r²SCAN gives Ni<sub>2</sub>BeAl [Fm-3m] a formation energy of -0.51 eV per atom. r2SCAN+rVV10 gives CsPbBr3 [P63/mmc] a volume of 38.8 Å³ per atom. Measurements on CsPbBr3 (Pnma) find a volume of 39.66 Å³/atom (293 K, diffraction). r2SCAN+D3 predicts that Ca<sub>2</sub>(OH)<sub>4</sub>·3H<sub>2</sub>O [C2] has a volume of 9.0 Å³ per atom. r2SCAN+U gives MnPdF<sub>3</sub> [P4/mmm] a formation energy of -1.82 eV per atom. r2SCAN+U gives Mn<sub>2</sub>TiRuO<sub>6</sub> [R-3] a density of 5.40 g/cm³, an energy above competing phases of 31 meV/atom and a states at Fermi level of 0.14 per eV per atom. r2SCAN with independent particles and HSE06's gap gives MgCdSi<sub>2</sub>P<sub>4</sub> [Pc] (gap: HSE06, wavelength: 589, thickness: 500) an electronic permittivity by independent particles of 8.30. the Hubbard-I limit (on PBEsol, with multiplets scaled to measurement) predicts that LiEuOTe [P4/nmm] has a charge-transfer energy from the filled bands to the 4f shell of 2.2 eV and a valence of the lanthanide in the Hubbard-I limit of 3. r²SCAN predicts that Li<sub>2</sub>CrO<sub>3</sub> [C2/c] has a net magnetic moment of 0.33 μB per atom. r²SCAN gives A15 Nb<sub>3</sub>Au a largest atomic moment of 0.14 μB, a magnetisation of 0.11 T, a size of the spin polarisation at Fermi level of 14 % and a lead of parallel spins over the best other order of 2 meV per magnetic atom. r2SCAN+rVV10 predicts that RbCuCrF<sub>6</sub> [Pnma] has a volume of 13.6 Å³ per atom. PBE predicts that V<sub>2</sub>BeB<sub>6</sub> [P6/mmm] has a computed band gap of 0.00 eV. r2SCAN+rVV10 gives CaNi2P2 [I4/mmm] a density of 5.22 g/cm³, an energy above competing phases of -46 meV/atom, a cohesive energy of 4.77 eV/atom and a states at Fermi level of 0.40 per eV per atom. r²SCAN gives EuAuSi [Imm2] a bulk modulus of 80 GPa. r2SCAN+U predicts that CoB<sub>2</sub>O<sub>3</sub>F<sub>2</sub> [Cm] has a formation energy of -2.52 eV per atom. r²SCAN gives Ti<sub>2</sub>MoB<sub>4</sub> [Pmm2] a formation energy of -0.96 eV per atom. AFQMC on cohesion (against r2SCAN+rVV10) predicts that Sr<sub>2</sub>CuAlO<sub>4</sub> [P4/mmm] has a correction by AFQMC to the cohesive energy of -0.27 eV per atom. r2SCAN+D3 gives MgV<sub>3</sub>O<sub>6</sub> [P-1] (remark: the magnetic order is undecided) a largest atomic moment of 1.32 μB, a magnetisation of 0.00 T, a size of the spin polarisation at Fermi level of 0.0 % and a lead of parallel spins over the best other order of -3 meV per magnetic atom. r²SCAN gives NaLiCl2 [I-42d] a formation energy of -2.02 eV per atom. r²SCAN gives L10 VPt a shear modulus of 137 GPa and a Young's modulus of 341 GPa. PBE gives La<sub>2</sub>Co<sub>3</sub>Ge<sub>5</sub> [Ibam] a net magnetic moment of 0.07 μB per atom. HSE06 gives Rb<sub>2</sub>Hg<sub>3</sub>S<sub>4</sub> [Ibam] a computed band gap of 2.73 eV. r2SCAN+U gives La<sub>3</sub>Mn<sub>2</sub>As<sub>2</sub>F<sub>7</sub> [P4mm] a volume of 20.2 Å³ per atom. HSE06 predicts that NaZnAs [F-43m] has a computed least direct gap of 0.68 eV. r²SCAN predicts that LiHfPtZn [F-43m] has a formation energy of -0.65 eV per atom.